Calculated properties

crystal & symmetry & method & remark & formation energy [eV per atom] & observed \\
\hline
MoNbSi4 & Amm2 & PBEsol & - & -0.36 & - \\
Na$_2$Rb$_2$Se$_3$S$_3$ & #8 & PET-MAD-S 1.6 (machine-learned potential) & - & -0.85 & - \\
W6PdZn & P4/mmm & PET-OMAD-S (machine-learned potential) & - & 0.24 & - \\
Zn$_2$Mg$_3$O$_5$ & #166 & SCAN & doubtful: it includes the strain energy of another functional's geometry & -2.47 & - \\
P$_2$OTe$_2$ & #129 & PBE+D3(BJ) & - & 0.03 & - \\
LuYOsAg & F-43m & PBE & - & -0.30 & - \\
Au2ScGaSe4 & P-3m1 & PBEsol & doubtful: it includes the strain energy of another functional's geometry & -0.59 & - \\
Fe2Co3Pd3 & Fmmm & MACE-MPA-0 (machine-learned potential) & - & 0.02 & - \\
Nb$_4$Zr$_2$C$_3$N$_3$ & #156 & vdW-DF & - & -1.09 & - \\
ReMoS$_4$ & #187 & PBE+D3(BJ) & - & -0.69 & - \\
W$_3$Ta$_5$C$_8$ & #166 & PBEsol & - & -0.36 & - \\
MoWN$_2$ & #9 & MACE-MPA-0 (machine-learned potential) & doubtful & -0.30 & - \\
KFeBiTaO6 & P4mm & PBE & - & -1.59 & - \\
Al$_2$GaSb$_3$ & #156 & PET-MAD-S 1.6 (machine-learned potential) & - & -0.25 & - \\
cubic germanium(II) telluride & #225 & rev-vdW-DF2 & - & -0.09 & GeTe (R3m): formation enthalpy -49.5 kJ/mol (powder, 298 K) \\
zinc-blende HfC & F-43m & PBE & - & -0.33 & HfC (B1, Fm-3m): formation enthalpy -230.3 kJ/mol, or -1.193 eV/atom (298 K) \\